[PBEsol] TlGaBi2 [P4/mmm] (remark: doubtful: the k-mesh, or the interpolation on it, may be too coarse): D(E) averaged from about 0.2 eV below to about 0.2 eV above EF = 0.475 states/eV per atom, average Fermi velocity = 7.023 10⁵ m/s
[LDA] AsIn3P2 [P3m1], ε_biax = -1.5% in the (0001) plane: a = 4.103 Å, unit-cell edge length c = 10.30 Å, mass density = 5.319 g/cm^3, avg. NN distance rNN = 2.524 Å, shortest bond length from As to its first coordination sphere = 2.558 Å, d_max from As to its first coordination shell = 2.597 Å
[r2SCAN+D3(BJ)-ATM+SOC] CuKO [I4/mmm]: volume = 19.2 Å³/atom; vs experimental value: volume 19.82 Å³/atom (diffraction)
[WC] epsilon-H2Zr [I4/mmm]: D(E) averaged from about 0.2 eV below to about 0.2 eV above EF = 0.194 states/eV per atom, average Fermi velocity = 4.544 10⁵ m/s